DFT results

Crystal	Symmetry	System	Theory	Remark	Result	experiment
rhombohedral YInGa2O6	R3, rhombohedral	-	DFT-PBE	doubtful	hole effective mass mh* harmonically averaged over directions 3.156 m₀	-
rhombohedral AgIn	R-3m, rhombohedral	-	DFT-PBE	-	N(E) within ~0.2 eV of EF 0.349 states/eV per atom	-
CdSnS2	P4mm	-	rev-vdW-DF2	-	ρ 5.017 g/cm³; mean nearest-neighbour distance 2.644 angstrom; unit-cell parameter a 5.033 angstrom; unit-cell edge length c 3.857 angstrom; average distance from the S site to its 4 nearest neighbors 2.703 angstrom	-
monoclinic ordered PdNi3Ge0.5Si3.5	Pm, monoclinic	-0.75% strain applied along the [010] axis	DFT-PBEsol	-	calculated E_gap 0.00 eV	-
rhombohedral GaAlO3	R32, rhombohedral	ε_biax = -1% in the (0001) plane	DFT-PBEsol	-	energy relative to the unstrained structure 3.214 meV atom⁻¹; mean in-plane stress (negative in compression) -5.274 GPa	-
CoPtNi2Si4	Pm	+1.6% uniaxial strain along [100]	GFN1-xTB (tight binding)	doubtful: it relaxed to a cell whose proportions differ from the given one's by over 8%	energy relative to the unstrained structure 1.087 meV atom⁻¹; uniaxial stress σ (positive in tension) 1.814 GPa	-
W2MoS6	-	sheet, uniaxial strain εyy = +0.8%, y in-plane and ⊥ shortest lattice vector	Stillinger-Weber (force field)	-	energy relative to the unstrained structure 0.640 meV atom⁻¹; uniaxial stress (tension positive) 0.903 N/m	-
orthorhombic Ba2LaCo3O7	Pmmm, orthorhombic	-	DFT-PBEsol	-	net magnetic moment μ 0.51 μ_B/atom	-
Sc2BiO4Br	P4/mmm	-	MACE-MPA-0 (machine-learned potential)	-	stiffness matrix element C44 7.94 GPa	-
rhombohedral NaInS2	R-3m, rhombohedral	-	DFT-PBEsol	-	average volume per atom 20.7 A^3/atom	volume 20.76 Å³/atom (diffraction)
rhombohedral CeO (cerium monoxide)	R3m, rhombohedral	at 6 gigapascals	DFT-PBEsol	not the ground state	average volume per atom 18.6 A^3/atom	-
Bi2RuFeO6	R3	-	DFT-r2SCAN	-	average volume per atom 12.5 A^3/atom	-
PbGeSe4	Cmmm	-	DFT-PBE	-	enthalpy of formation 0.10 eV per atom	-
orthorhombic TiNb3N2	Imm2, orthorhombic	-	PET-OMat-S (machine-learned potential)	-	average volume per atom 13.7 A^3/atom	-
orthorhombic Fe2CoPtNi4	Pmm2, orthorhombic	-	DFT-PBEsol	-	N(E) within ~0.2 eV of EF 0.691 states/eV per atom; electron spin polarization in an energy window around EF -52.17 %; maximum site-projected spin moment 2.877 Bohr magnetons	-
fcc lanthanum trihydride	-	-1% strain applied along the [110] axis	MACE-MPA-0 (machine-learned potential)	without LO-TO splitting	highest Γ-point phonon frequency 965 cm⁻¹	-